DFT results

We ran PBEsol on AlB2-type magnesium diboride and found that its average DOS within approximately ±0.4 eV of the Fermi level is 0.228 states/eV per atom.
When substitutional B on the C site in Al2 C1 V3 in No. 213 (1/4 substitution) is calculated with HSE06, the average DOS within approximately ±0.4 eV of the Fermi level is 0.359 states/eV per atom.
When a neutral Al vacancy (site 2 of 3) in Al3 Ga1 In1 N5 in No. 44 (vs. pure elements, 50 atoms/cell) is calculated with PBEsol, the E_f is 9.25 eV.
When Fe2 Mo1 in No. 194 is calculated with PBEsol (remark: doubtful), the net spin moment is 0.38 Bohr magnetons per atom.
When the (110) surface of HfZr3NbN5 in I4mm (9.0 Å film) is calculated with HSE06 (remark: doubtful: the cells may differ in a second way, such as a distortion that only some of them made, so their differences needn't come from the stated change), the average DOS within approximately ±0.2 eV of the Fermi level is 0.189 states/eV per atom.
When a neutral As-on-P antisite (site 2 of 2) in In7P2As4Sb in P1 (42-atom cell, from the pure elements) is calculated with r2SCAN, the E_f is -0.11 eV.
When CsClF6 in R-3 is calculated with r2SCAN, the theoretical energy gap is 3.70 eV.
We ran r²SCAN+SOC on W substituting for V in TiVMo6 in P4/mmm (1 in 4) and found that its energy of substitution is 0.19 eV.
When Y2PtZn5 in P21/m is calculated with HISS, the average DOS within approximately ±0.4 eV of the Fermi level is 0.392 states/eV per atom.
When Mo1 Pt2 Si3 in No. 26 is calculated with MACE-MPA-0 (machine-learned potential), the average volume per atom is 14.7 Å³/atom. As measured, it has a volume of 14.57 Å³/atom (293 K, diffraction).
We ran HSE06 on substitutional Te on the P site (site 2 of 3) in P2 Sr1 in No. 14 (1/24 substitution) and found that its theoretical widest DOS gap near the Fermi level EF is 0.506 eV and its theoretical highest occupied to lowest unoccupied eigenvalue gap is 0.000 eV. When undoped P2 Sr1 (P21/c) is measured, the band gap is 1.3 eV (UV-vis spectroscopy).
When ScTi4Ir5 in P4/mmm is calculated with r2SCAN, the average volume per atom is 15.2 Å³/atom.
When Co1 Ni4 Pd2(11-20) in No. 160 (6.4 Å thin film) is calculated with PBEsol, the average DOS within approximately ±0.2 eV of the Fermi level is 1.516 states/eV per atom, the spin polarization P close to the Fermi level is -74.89 % and the maximum site-projected spin moment is 1.997 μ_B.
When Ga3Al2BAs6 in C2 is calculated with GFN1-xTB (tight binding), the B0 is 69 GPa.
When a neutral P vacancy (site 6 of 6) in Al2 Ga3 In1 P6 in No. 25 (supercell of 24 atoms) is calculated with r2SCAN, the average displacement of first-nearest-neighbor atoms away from the defect site is -0.120 Å and the maximum host-atom displacement is 0.744 Å.
We ran HSE06 on MnAu2Zn in Fm-3m and found that its average DOS within approximately ±0.2 eV of the Fermi level is 0.266 states/eV per atom, its spin polarization P close to the Fermi level is -16.83 % and its maximum site-projected spin moment is 4.473 μ_B.